Simulation summary

- CoIrLaO6 (space group P312): DFT-HSE06 magnetic moment 0.33 Bohr magnetons per atom
- Ag2CuTaTe4 (space group P-42m), at 6 GPa: r2SCAN+D3(BJ)-ATM (remark: without LO-TO splitting) highest Γ-point phonon frequency 226 cm-1
- Ca2GaIO6 (space group R3): DFT-r2SCAN lowest optical-branch frequency at the BZ center (negative for an imaginary mode) 98.88 cm-1
- CSc8Si5 (space group I-4): PET-OMat-S (machine-learned potential) bulk modulus 81 GPa
- NiPtSi (space group P3m1), +3.6% uniaxial deformation along [1-100]: AM05 calculated energy gap 0.00 eV [measured: unstrained NiPtSi (P-62m): band gap = 0 eV (metallic, no gap)]
- ILaO4Sc2 (space group P4/mmm): DFT-r2SCAN V/N 17.2 Å³ per atom
- La4Ni2Zn2BC (space group I4/mmm): HSEsol+SOC N(E) within ~0.4 eV of EF 0.582 states/eV per atom
- LuN2Sc (space group R3m): DFT-r2SCAN V/N 12.3 Å³ per atom